Simulation summary

compound; space group; case; observed; method; result
Ga3AlP4; P-4m2; (001) in-plane biaxial strain of -0.75%; -; BEEF-vdW; computed direct band gap 1.862 eV
Ba2SSe; P4/mmm; -; -; MS2; computed direct band gap 2.380 eV
Sc6AlN7; Immm; -; -; HSE12s; "computed direct band gap 1.606 eV; directionally averaged hole effective mass (harmonic mean) 0.377 m₀; shear modulus (VRH average) 175.3 GPa; Young's modulus (Voigt–Reuss–Hill average) 419.1 GPa; VRH Poisson's ratio 0.195; vL (polycrystal) 10.35 km s⁻¹"
CdGa2O4; P-42m; -1.2% biaxial strain in the (001) plane; unstrained CdGa2O4 (Fd-3m): band gap 3.5 eV (powder, diffuse reflectance); r2SCAN0; computed direct band gap 4.185 eV
K2Au2Se3S; Amm2; -; -; r2SCAN+SOC; computed direct band gap 1.329 eV
Cd2Zn2S3Se; Pm; on the lattice of Mg2Zn2S3Se; -; DFT (PBEsol); computed direct band gap 1.383 eV
BeO; P42/mnm; -0.5% axial strain in the [001] direction; unstrained BeO (P63mc): band gap 10.6 eV; DFT (PBEsol); computed direct band gap 7.240 eV
FrRbTiCl6; F-43m; -; -; r2SCAN meta-GGA; computed direct band gap 2.560 eV